Computed values

We ran r²SCAN+SOC on the (100) facet of Pb4SnSSe4 [C2/m] (thickness t = 12.3 Å) (remark: doubtful: it includes the strain energy of another functional's geometry) and found that its surface energy is 0.30 J m⁻². We ran r²SCAN on the (100) facet of TiV5 [Cmmm] (thickness t = 8.6 Å) and found that its DOS within ~0.2 eV of E_F is 1.514 states/eV per atom. When a neutral missing O atom (V_O) (next to 1 Ni and 1 Sb) in Ba3NiSb2O9 [P-3m1] (30-atom supercell, referenced to the pure elements) is calculated with r²SCAN, the energy of formation is 3.27 eV. Experiment gives ErCrO3 (Pnma) an optical gap of 3.28 eV (from a Tauc plot for a direct gap, at an unstated temperature, by diffuse reflectance, on a powder). When ErCrO3 [Pnma] is calculated with HSE (remark: doubtful), the computed E_g is 4.10 eV. When an Ir substitutional on Si (Ir_Si) in orthorhombic SiS2 (site fraction 1/16) is calculated with MS-B86bl, the M_tot per cell is 1.001 Bohr magnetons and the highest spin moment of any atom is 0.454 Bohr magnetons. We ran HSE03 on the (11-20) facet of AgAuPdSn [P3m1] (thickness t = 9.2 Å) and found that its electron work function is 4.43 eV. When Sr4HfTiO8 [Cmmm] is calculated with SevenNet-0 (machine-learned potential), the volume per atom is 14.7 Å³ per atom. When a neutral missing Al atom (V_Al) in MgPt2Al [P4/mmm] (32 atoms/cell) is calculated with r²SCAN+SOC, the DOS within ~0.4 eV of E_F is 0.209 states/eV per atom. We ran HSE on NbMo6 [R-3] (remark: doubtful: it includes the strain energy of another functional's geometry) and found that its formation energy from the elements is -0.05 eV atom⁻¹. We ran GGA-PBEsol on a Cd substitutional on Pd (Cd_Pd) in Hf2PdCu2 [P4/mbm] (site fraction 1/6) and found that its DOS within ~0.4 eV of E_F is 0.780 states/eV per atom. When a neutral Ni vacancy in Sc5Ni2Bi [I4/mcm] (32-atom cell, from the pure elements) is calculated with r²SCAN, the energy of formation is 1.82 eV. We ran optB88-vdW on a Cd substitutional on Ga (Cd_Ga) in Ga4GeSb2Te [I-42m] (site fraction 1/16) (remark: doubtful: it includes the strain energy of another functional's geometry) and found that its energy of substitution is 0.62 eV. We ran HSE on a (100)-cut slab of CaIr2GaSi (ca. 8 Å thick, in the ordered crystal's own setting, outermost Ca sites occupied by La) and found that its computed E_g is 0.00 eV. We ran SG4 on the (001) facet of Zr2CuGe4 [Cmcm] (thickness t = 9.4 Å) (remark: doubtful: it includes the strain energy of another functional's geometry) and found that its surface energy is 1.78 J m⁻². When a neutral missing Sb atom (V_Sb) (site 5 of 6) in a sheet of Sb6S4Se2Te3 (30-atom supercell, referenced to the pure elements) is calculated with HSE (remark: doubtful: it includes the strain energy of another functional's geometry), the energy of formation is 1.68 eV. We ran HSE on the (100) facet of In3AsSSe2 [Pmn21] (thickness t = 10.3 Å) and found that its E_vac − E_CBM is 4.19 eV. When the (11-20) facet of Mg2Pb3S3Se2 [R3m] (thickness t = 8.1 Å) is calculated with HSE, the nearest-neighbor distance averaged over all atoms is 2.598 angstrom, the height difference between the highest and lowest nuclei in the film is 7.114 angstrom and the minimum interatomic distance is 2.441 angstrom. We ran HSE on a (001)-cut slab of NiAu (roughly 14 Å in thickness, outermost Au sites occupied by Cu) and found that its magnetization M is 0.39 μB per atom. When Ti4RhPd [P4/mmm] is calculated with BEEF-vdW, the DOS within ~0.2 eV of E_F is 0.715 states/eV per atom. We ran r²SCAN on a Zn substitutional on Mg (Zn_Mg) (site 2 of 3) in Mg3Cd3Se2Te4 [P3m1] (site fraction 1/9) and found that its a-axis lattice constant is 4.477 angstrom, its cell parameter along the c axis is 21.90 angstrom, its average nearest-neighbor distance at the 4-coordinate dopant site is 2.614 angstrom and its per-atom volume change ΔV/V_0 is -0.822 %. When Ti5WMn4 [P4/mmm] is calculated with GGA-PBEsol, the elastic stiffness constant C33 is 291.3 GPa, the elastic stiffness constant C44 is 44.43 GPa, the ν_H is 0.381, the speed of sound (longitudinal, polycrystalline) is 5.785 km s⁻¹, the transverse sound velocity v_t of the polycrystalline aggregate is 2.536 km s⁻¹ and the elastic Debye temperature θ_D is 360.0 K. When a neutral Ga-on-Hf antisite in HfZnGa6 [P4/mmm] (32-atom cell, from the pure elements) is calculated with PET-OMat-S (machine-learned potential), the energy of formation is 1.64 eV. We ran r²SCAN+SOC on a neutral Pt-on-Sc antisite defect (Pt_Sc) (site 2 of 3) in Sc5PtNi4 [P4/mmm] (40 atoms/cell) and found that its DOS within ~0.4 eV of E_F is 0.617 states/eV per atom. We ran GGA-PBEsol on an O substitutional on N (O_N) (next to 2 Nb and 4 Zr) in Zr2TiNb2N5 [I4mm] (site fraction 1/25) (remark: doubtful) and found that its energy of substitution is -1.56 eV. When Sc3Sb2Te [C2/m] is calculated with r²SCAN+SOC, the formation energy from the elements is -1.23 eV atom⁻¹. When a sheet of InSiS3 [C2/m] (1 layer) is calculated with mTASK, the electron band mass is 0.69 m_0. We ran revTPSS on the (100) facet of BaI4 [P-1] (thickness t = 11.5 Å) and found that its E_vac − E_VBM is 6.09 eV. When the (110) facet of Sc3NiZn2 [P4/mmm] (thickness t = 9.1 Å) is calculated with GGA-PBEsol, the surface energy is 1.44 J m⁻². When Nb10Ga3Sn3 [P1] is calculated with r²SCAN, the DOS within ~0.4 eV of E_F is 0.591 states/eV per atom. When SrPtZn [Pnma] is calculated with SevenNet-l3i5 (machine-learned potential), the lowest optical phonon frequency at Γ (imaginary shown as negative) is 45.33 cm-1. We ran r²SCAN+SOC on the (11-20) facet of LaPd2Ga [R-3m] (thickness t = 4.4 Å) and found that its electron work function is 3.75 eV. When NbRu2NiAl2 [Amm2] is calculated with r²SCAN, the DOS within ~0.4 eV of E_F is 0.523 states/eV per atom.